Crystal & Space group & Case & Method & Remark & Result & lab value \\
\hline
TiTaVSi6 & P2 & -1% biaxial strain in the (001) plane & AM05 & - & V/N 13.2 Å³ per atom & - \\
Ga$_3$Al$_2$P$_5$ & R3m, no. 160 & - & HSE06 & - & theoretical minimum direct energy gap 2.764 eV & - \\
CSi$_3$ & P-4m2, no. 115 & - & PBE & - & V/N 14.9 Å³ per atom & - \\
InGaPAs & P3m1, no. 156 & uniaxially strained by -3% along [0001] & PBEsol & - & E$_{strained}$ − E$_{unstrained}$ 9.121 meV atom⁻¹; applied uniaxial stress (σ > 0 for tension) -3.985 GPa & - \\
GaSb2 & Pa-3 & - & optB88-vdW & - & lowest zone-centre optic mode frequency (negative when imaginary) 44.26 1/cm & - \\
PbZnSSe & P-6m2, no. 187 & - & LDA & doubtful: it includes the strain energy of another functional's geometry & ΔH$_f$ -0.35 eV per atom & - \\
Cs$_4$AgF$_5$ & C2/m, no. 12 & - & SevenNet-l3i5 (machine-learned potential) & - & arithmetic mean of the Voigt and Reuss shear moduli 5.05 GPa; Young's modulus (Voigt–Reuss–Hill average) 11.98 GPa; Voigt-Reuss-Hill Poisson ratio ν$_{VRH}$ 0.186; longitudinal sound speed in the polycrystalline material 1.817 km s⁻¹; transverse elastic wave velocity in the polycrystal 1.129 km s⁻¹; θ$_D$ from the mean sound velocity 118.2 K & - \\
Y$_2$InGaSe$_6$ & P-6m2, no. 187 & external pressure of 16 GPa & PBEsol & - & V/N 22.6 Å³ per atom & - \\
ZrPtSi & F-43m & -1.5% biaxial strain in the (001) plane & PBE & - & V/N 18.9 Å³ per atom & unstrained ZrPtSi (Pnma): volume = 16.17 Å³/atom (295 K, diffraction) \\
C11b WSi$_2$ & - & uniaxially strained by +2.4% along [110] & PET-OMAD-S (machine-learned potential) & without LO-TO splitting & ω$_{max}$(Γ) 428 1/cm & WSi2 (I4/mmm): highest zone-centre phonon = 450 cm⁻¹ (film, Raman scattering) \\
TiSi$_2$O$_6$ & C222, no. 21 & external pressure of 6 GPa & PW91 & - & theoretical minimum direct energy gap 4.534 eV & - \\
InZnSiN3 & Cc & +2.4% biaxial strain in the (001) plane, other dimensions held & GLLB-SC & - & theoretical band gap E$_g$ 2.54 eV & - \\
Ti$_2$PtNiSi$_4$ & Pm, no. 6 & - & PBE & - & V/N 14.9 Å³ per atom & - \\
Sn$_2$Se$_3$Te & P3m1, no. 156 & - & PBE+D3(BJ) & - & D(E) averaged from about 0.2 eV below to about 0.2 eV above E$_F$ 0.512 states/eV per atom & - \\
Mo$_3$WSe$_8$ & Imm2, no. 44 & +3.6% biaxial strain parallel to (010), zero out-of-plane strain & PBE+D3(BJ) & - & directionally averaged hole effective mass (harmonic mean) 0.782 m_0; E$_{strained}$ − E$_{unstrained}$ 33.29 meV atom⁻¹; half-trace of the in-plane stress tensor (compression negative) 7.119 GPa & - \\
HfZrO$_4$ & Cmmm, no. 65 & - & LDA & - & theoretical minimum direct energy gap 3.725 eV & - \\
Mn$_3$O$_4$ & I4$_1$/amd, no. 141 & uniaxially strained by -2.25% along [001] & PBE & not the ground state & net magnetic moment μ 1.85 μB per atom & unstrained Mn3O4 (body-centred tetragonal, I41/amd): saturation moment per atom = 0.264 μB (0 K) \\
SnSiGe$_2$ & P3m1, no. 156 & uniaxially strained by +2.4% along [1-100] & GFN1-xTB (tight binding) & - & V/N 25.7 Å³ per atom & - \\
marcasite FeS$_2$ & Pnnm, no. 58 & - & PBE0 & - & theoretical band gap E$_g$ 2.81 eV & - \\
Bi$_2$STe$_2$ & - & sheet & r²SCAN & doubtful & electron affinity (EA) 4.79 eV & - \\
InVO3 & Pnma & - & PBEsol & - & crystallographic density D$_x$ 6.665 g cm⁻³; average nearest-neighbor distance 2.020 angstrom; lattice parameter a 5.343 angstrom; unit cell dimension b 7.641 angstrom; c-axis lattice parameter 5.217 angstrom; average of the 6 shortest interatomic distances from the V site 1.995 angstrom & - \\
Ga2PAs & Pmn21 & - & HSE06@PBE & - & theoretical minimum direct energy gap 1.985 eV & GaP0.5As0.5 (alloy, F-43m): smallest direct gap = 2.04 eV (polycrystal, 1e+17 carriers per cm³, 300 K, electroreflectance) \\
Cd$_3$Bi$_2$S$_2$Cl$_8$ & C2/m, no. 12 & - & r2SCAN+rVV10 & - & directionally averaged hole effective mass (harmonic mean) 1.768 m_0 & - \\
Hf$_6$CoBi$_2$ & P-62m, no. 189 & -3% biaxial strain parallel to (0001) & PET-OMAD-S (machine-learned potential) & - & E$_{strained}$ − E$_{unstrained}$ 19.03 meV atom⁻¹; half-trace of the in-plane stress tensor (compression negative) -4.839 GPa & - \\